Compound	Symmetry	System	Functional	Remark	Result	measured
CdTiTeO6	P312	-	PET-OMAD-S+D3(BJ) (machine-learned potential)	without LO-TO splitting	highest-frequency Γ mode without LO–TO splitting 658 cm⁻¹	-
MgTe	F-43m	-3.6% uniaxial strain along [001], other dimensions held	r2SCAN	-	computed band gap Eg 3.03 eV	unstrained MgTe (F-43m): band gap 3.5 eV (quoted in the Experimental column of Table 1)
tetragonal InZrPd2	No. 123	-	v2-sregTM	-	computed band gap Eg 0.00 eV	InZrPd2 (Heusler, Fm-3m): band gap 0 eV (a metal, no gap)
rhombohedral In3GaAlP5	No. 160	-	PBEsol	-	computed band gap Eg 0.70 eV	-
ZnSbI	Cmcm	-	HSE06+D3(BJ)	-	average electron effective mass 0.19 m_0	-
AlGa2Ge	P4/mmm	-	HSE06	doubtful	mean Fermi velocity ⟨vF⟩ 11.57 10⁵ m/s	-
cubic Li2O	No. 225	+0.5% strain applied along the [001] axis	DD-RSH-CAM	-	computed band gap Eg 8.85 eV	unstrained Li2O (Fm-3m): band gap 8.0 eV
VTaO4	F222	-	PET-OMat-S (machine-learned potential)	not the ground state	volume 12.8 Å³/atom	-
trigonal TaCrC	No. 156	-	HSE06	doubtful: the cells may be in different spin or electronic states, so their differences needn't come from the stated change; without LO-TO splitting	highest-frequency Γ mode without LO–TO splitting 690 cm⁻¹	-
Zn3TiRh4	P4/mmm	-	LDA	doubtful: it includes the strain energy of another functional's geometry	E_form -0.60 eV/atom	-
orthorhombic MgMn2Se2Te	No. 44	fixed MgZn2Se2Te cell	HSE06	-	maximum atom-resolved spin moment 4.539 μ_B	-
Ga3B2NSb4	R3m	-	PBEsol	-	E_form 0.30 eV/atom	-